DFT results

* NaScSSe (space group R3m): DFT (PBEsol) (remark: without LO-TO splitting) highest zone-center phonon 328 cm-1
* stannite copper zinc tin selenide, -1.6% [110] uniaxial strain: PET-OMAD-S (machine-learned potential) (remark: without LO-TO splitting) highest zone-center phonon 224 cm-1 [experiment: unstrained Cu2ZnSnSe4 (I-4): highest zone-centre phonon = 236 cm⁻¹ (powder, Raman)]
* NbAu3 (space group P63/mmc): DFT (PBEsol) (remark: without LO-TO splitting) highest zone-center phonon 191 cm-1
* Pt2PdTe3Se3 (space group R3): rVV10 (remark: without LO-TO splitting) highest zone-center phonon 183 cm-1